DFT results

In the lab, MgGeN2 (Pna21) shows a band gap of 4.28 eV (film, optical transmittance). According to DFT (LDA), orthorhombic MgGeN2 (Pna21, no. 33) (+2% biaxial strain parallel to (100)) has a theoretical bandgap of 2.8 eV.

According to HSE03, a sheet of PbMnCl2I2 (ε_biax = +4.8% in plane) has a theoretical bandgap of 3.5 eV.

When SiO2 (P3221) is measured, the band gap is 9.0 eV (quartz, approximate). According to PBE0@PBE, α-quartz SiO2 has a theoretical bandgap of 8.5 eV.

At the revPBE level, CuInPCl (P-6m2, no. 187) shows a theoretical bandgap of 0.0 eV.

In experiments on AgCd (Pm-3m), the band gap is 0 eV (metallic, no gap). At the DFT-r2SCAN level, CsCl-type AgCd shows a theoretical bandgap of 0.0 eV.

As measured, unstrained InF3 (R-3c) has a band gap of 8.2 eV. At the HSE06@PBE level, InF3 (Pm-3m, no. 221) (-1% biaxial strain parallel to (110)) shows a theoretical bandgap of 5.8 eV.

In the lab, unstrained YVO3 (orthorhombic distorted perovskite, Pnma) shows a band gap of 1.6 eV (single crystal, spectroscopic ellipsometry). According to DFT-PBEsol, YVO3 (Imma, no. 74) (+1% [010] uniaxial strain) has a theoretical bandgap of 0.0 eV.

At the GW (G0W0 from PBE) level, Ga3PAs2 (P3m1, no. 156) ([1-100]–[0001] shear strain: +3.38%) shows a theoretical bandgap of 1.5 eV.

According to DFT-PBEsol, Ti3Pt3GeSi2 (P-62m, no. 189) (-1% biaxial strain parallel to (0001)) has a theoretical bandgap of 0.0 eV.

According to DFT-r2SCAN, Hg5S4Te (I-4m2) (+3% biaxial strain in the (100) plane, other dimensions held) has a theoretical bandgap of 0.0 eV.

According to r²SCAN+rVV10, TaMo2ReS8 (Pmm2, no. 25) (-0.5% biaxial strain parallel to (010)) has a theoretical bandgap of 0.7 eV.

According to PW91+SOC, NaPF6 (Fm-3m) has a theoretical bandgap of 7.2 eV.

At the PBE+D3(BJ) level, Al2AsP (P-4m2, no. 115) (+3% axial strain along [001] at fixed cross-section) shows a theoretical bandgap of 1.2 eV.

According to HSEsol, Cd4SSeTe2 (P2/m, no. 10) has a theoretical bandgap of 0.0 eV.

In the lab, SrHfO3 (Pm-3m) shows a band gap of 6.1 eV (cubic perovskite). At the GW (G0W0 from LDA) level, cubic SrHfO3 shows a theoretical bandgap of 5.8 eV.

At the WC level, WTiNb2O8 (Pm, no. 6) (+0.5% [001] uniaxial strain) shows a theoretical bandgap of 0.0 eV.